Simulation summary

## stannite Cu₂ZnGeSe₄, +0.75% biaxial strain in the (110) plane
HSE06 results
calculated minimum direct band gap: 0.826 eV
strain energy: 0.936 meV atom⁻¹
⟨σ_∥⟩ (tension positive): 0.900 GPa
expt.: unstrained Cu2ZnGeSe4 (I-4): band gap 1.38 eV (powder, diffuse reflectance)

## Ag3AsS4 (Pmn21), at 1 GPa
HSE06 results
calculated minimum direct band gap: 1.746 eV

## tetragonal CaMoO₄ (I4₁/a, tetragonal), at 16 GPa
HSE06 results
calculated minimum direct band gap: 4.977 eV
expt.: CaMoO4 (tetragonal scheelite, I41/a) at ambient pressure: band gap 4.5 eV (single crystal, optical absorption)

## zinc-blende BeTe, -1.2% uniaxial strain along [110]
r²SCAN results
calculated minimum direct band gap: 3.894 eV
expt.: unstrained BeTe (F-43m): smallest direct gap 4.1 eV (298 K)

## monoclinic PbSi₄O₉ (C2, monoclinic)
r2SCAN+rVV10 results
calculated minimum direct band gap: 3.915 eV

## trigonal AlAsSiS (P3m1, trigonal), +1% biaxial strain in the (0001) plane
HSE06+D3 results
calculated minimum direct band gap: 2.610 eV
directionally averaged hole effective mass (harmonic mean): 0.521 m_e
median photon energy of the optical transitions: 5.815 eV
strain energy: 2.212 meV atom⁻¹
⟨σ_∥⟩ (tension positive): 1.519 GPa

## tetragonal ordered K₀.₅Na₀.₅TlCl₄ (I4̄, tetragonal), -2% uniaxial strain along [100]
HSE06 results
calculated minimum direct band gap: 3.466 eV

## monoclinic C₂H₆Hg (P2₁/c, monoclinic), at 1 GPa
HLE17 results
calculated minimum direct band gap: 4.979 eV

## CaF2 (P63/mmc), at 8 GPa
DD-RSH-CAM results
calculated minimum direct band gap: 12.13 eV
expt.: CaF2 (Fm-3m) at ambient pressure: smallest direct gap 12.1 eV (far-UV reflectance)

## C4H12F4O2Se2Sn2 (P-1)
rVV10 results
calculated minimum direct band gap: 3.694 eV

## rhombohedral Rb₂K₂MgBi₂ (R3̄m, rhombohedral)
SCAN results
calculated minimum direct band gap: 0.561 eV

## MgCd3O4 (Pmmm)
HSE06 results
calculated minimum direct band gap: 1.389 eV

## rhombohedral CaSbO₃ (R3̄, rhombohedral)
HSE06 results
calculated minimum direct band gap: 3.155 eV
median photon energy of the optical transitions: 7.979 eV

## monoclinic CdTiSi₂O₇ (C2, monoclinic), on the lattice of CdZrSi2O7
GW (G0W0 from HSE06) results
calculated minimum direct band gap: 5.192 eV
median photon energy of the optical transitions: 10.82 eV

## Sr2Mn2OSe2F2 (I4/mmm), spins alternating (101) planes
HSE06 results
calculated minimum direct band gap: 2.922 eV
largest atomic spin magnetic moment: 4.433 μ_B

## rhombohedral ordered Mg₀.₂Cd₀.₈S₀.₆Se₀.₄ (R3m, rhombohedral)
r²SCAN results
calculated minimum direct band gap: 1.425 eV

## triclinic C₁₀CdMn₂O₁₀ (P1̄, triclinic)
CAM-B3LYP results
calculated minimum direct band gap: 7.135 eV

## tetragonal Sr₂CoH₅ (I4mm, tetragonal), on the lattice of Sr2IrH5
HSE06 results
calculated minimum direct band gap: 1.080 eV

## rhombohedral CdH₁₂TeO₉ (R3, rhombohedral), at 1.5 GPa
PBEsol results
calculated minimum direct band gap: 4.321 eV

## AuCl3 (P21/c), at 2 GPa
evGW0@r2SCAN results
calculated minimum direct band gap: 3.369 eV

## Cu2NbVO6 (R3)
HSE06 results
calculated minimum direct band gap: 1.960 eV

## titanite-type CaGe₂O₅ (C2/c, monoclinic), +5.4% shear strain between [100] and [010]
PBEsol results
calculated minimum direct band gap: 2.675 eV

## orthorhombic ordered ZrNBr₀.₅I₀.₅ (Pmm2, orthorhombic)
LDA results
calculated minimum direct band gap: 1.219 eV

## orthorhombic AgAsF₄ (Pmn2₁, orthorhombic)
PBE0@PBE results
calculated minimum direct band gap: 5.092 eV

## trigonal NaAgCdSeS (P3m1, trigonal)
HSE06 results
calculated minimum direct band gap: 0.734 eV

## monoclinic K₂PbCl₄ (C2/m, monoclinic)
r2SCANh results
calculated minimum direct band gap: 4.552 eV

## trigonal CoAu₃C₆N₆ (P3̄1m, trigonal)
revTPSS results
calculated minimum direct band gap: 3.016 eV

## K2BiSbO4 (C2)
HSE06 results
calculated minimum direct band gap: 2.687 eV
directionally averaged hole effective mass (harmonic mean): 1.520 m_e

## monoclinic Mg₄WTe₃O₁₆ (C2, monoclinic)
GLLB-SC results
calculated minimum direct band gap: 4.913 eV

## cubic LiTiCoSn (F4̄3m, cubic)
r²SCAN results
calculated minimum direct band gap: 1.642 eV

## monoclinic Ba₂BiTaO₆, +1.5% biaxial strain in the (010) plane
HLE16 results
calculated minimum direct band gap: 3.034 eV
expt.: Ba2BiTaO6 (R-3): band gap 3.2 eV (film, 40 nm, optical absorption)

## Ga4B3As7 (R3)
HSE06 results
calculated minimum direct band gap: 2.594 eV